{"compound": "tetragonal Al3AgAs2Se2", "space_group": "P-4m2, no. 115", "system": "(001) surface, outermost layer half a layer of Ag, subsurface Se, from the bulk band edges", "method": "HSE06", "ionisation energy [eV]": 5.33}
{"compound": "Ta3N5", "space_group": "Cmcm", "system": "(001) surface, ending in half a plane of TaN over N, from the bulk band edges", "method": "r²SCAN", "ionisation energy [eV]": 5.46, "measured": "Ta3N5 (orthorhombic, Cmcm): ionisation energy = 6.2 eV (nanostructure, UPS)"}
{"compound": "Ba2MgTeO6", "space_group": "Fm-3m", "system": "(110) surface, ending in 2 O over Ba2MgTeO2, from the bulk band edges", "method": "r²SCAN", "ionisation energy [eV]": 6.45}
{"compound": "monoclinic AsTeS3", "space_group": "P21/c, no. 14", "system": "(011) surface, outermost layer S, subsurface Te, from the bulk band edges", "method": "r2SCAN+rVV10", "ionisation energy [eV]": 5.17}
{"compound": "beta-LaSc3(BO3)4", "space_group": "R32", "system": "(01-12) surface, ending in half a plane of O over ScB, half a plane of O and O, from the bulk band edges", "method": "r²SCAN", "ionisation energy [eV]": 6.40}
{"compound": "orthorhombic CsNaMoO4·2H2O", "space_group": "P212121, no. 19", "system": "(001) surface, outermost layer O, subsurface O and H, from the bulk band edges", "method": "r²SCAN", "ionisation energy [eV]": 7.36}
{"compound": "Sr2P2S6", "space_group": "P21/c", "system": "(100) surface, ending in S over S and Sr, from the bulk band edges", "method": "r²SCAN", "ionisation energy [eV]": 6.06}
{"compound": "monoclinic GaAgTeSe", "space_group": "Cc, no. 9", "system": "(110) surface, outermost layer Ag, subsurface Te, from the bulk band edges", "method": "HSE06", "ionisation energy [eV]": 5.52}
{"compound": "monoclinic MgB2S4O16", "space_group": "C2/c, no. 15", "system": "(20-1) surface, outermost layer 2 O, subsurface O, from the bulk band edges", "method": "r²SCAN", "ionisation energy [eV]": 10.05}
{"compound": "triclinic AuCuF4", "space_group": "P-1, no. 2", "system": "(011) surface, outermost layer half a layer of Cu, subsurface F, from the bulk band edges", "method": "HSE06", "ionisation energy [eV]": 8.94}
{"compound": "orthorhombic Y2SrO4", "space_group": "Cmcm, no. 63", "system": "(001) surface, outermost layer SrO, subsurface O, from the bulk band edges", "method": "HSE06", "ionisation energy [eV]": 5.45}
{"compound": "melilite-type FeBa2Ge2O7", "system": "(110) surface, outermost layer Ba, subsurface 2 O, from the bulk band edges", "method": "r2SCAN+U", "ionisation energy [eV]": 2.98}
{"compound": "orthorhombic BiSrO2Br", "space_group": "Cmcm, no. 63", "system": "(130) surface, outermost layer BiO2Br, subsurface Sr, from the bulk band edges", "method": "r²SCAN", "ionisation energy [eV]": 5.38}
{"compound": "tetragonal MoCaO4", "space_group": "I41/amd, no. 141", "system": "(101) surface, outermost layer Ca, subsurface 2 O, from the bulk band edges", "method": "HSE06", "ionisation energy [eV]": 7.40}
{"compound": "trigonal SrGeTeO6", "space_group": "P312, no. 149", "system": "(11-20) surface, outermost layer 2 O, subsurface O, from the bulk band edges", "method": "HSE06", "ionisation energy [eV]": 8.86}
{"compound": "orthorhombic AgC2N3", "space_group": "Pnma, no. 62", "system": "(001) surface, outermost layer N, subsurface CN and AgC, from the bulk band edges", "method": "HSE06", "ionisation energy [eV]": 7.09}
{"compound": "BaSrAs2", "space_group": "P-62m", "system": "(11-20) surface, ending in half a plane of Sr over 2 Sr, from the bulk band edges", "method": "r2SCAN+rVV10", "ionisation energy [eV]": 2.65}
{"compound": "trigonal Ta6Mg3O11", "space_group": "P-3m1, no. 164", "system": "(0001) surface, outermost layer half a layer of Mg, subsurface Mg and 3 O, from the bulk band edges", "method": "r²SCAN", "ionisation energy [eV]": 3.45}
{"compound": "orthorhombic NbLa3O7", "space_group": "Cmcm, no. 63", "system": "(001) surface, outermost layer La2O3, subsurface 2 O, from the bulk band edges", "method": "HSE06", "ionisation energy [eV]": 4.87}
{"compound": "beta-V2Mg2O7", "system": "(010) surface, outermost layer O, subsurface O, O and Mg2V, from the bulk band edges", "method": "r²SCAN", "ionisation energy [eV]": 7.96}
{"compound": "rhombohedral YCa2SbO6", "space_group": "R-3, no. 148", "system": "(11-20) surface, outermost layer O, subsurface O and O, from the bulk band edges", "method": "r²SCAN", "ionisation energy [eV]": 6.32}
{"compound": "orthorhombic ZrCdRbF7", "space_group": "Cmcm, no. 63", "system": "(110) surface, outermost layer half a layer of Rb, subsurface F, from the bulk band edges", "method": "HSE06", "ionisation energy [eV]": 9.59}
{"compound": "orthorhombic Cu2CsBr3", "space_group": "Cmcm, no. 63", "system": "(010) surface, outermost layer half a layer of Cu, subsurface 2 Br, from the bulk band edges", "method": "HSE06", "ionisation energy [eV]": 6.05}
{"compound": "B-type Y2O3", "system": "(010) surface, outermost layer Y2O3, subsurface Y2O3, from the bulk band edges", "method": "r²SCAN", "ionisation energy [eV]": 4.96}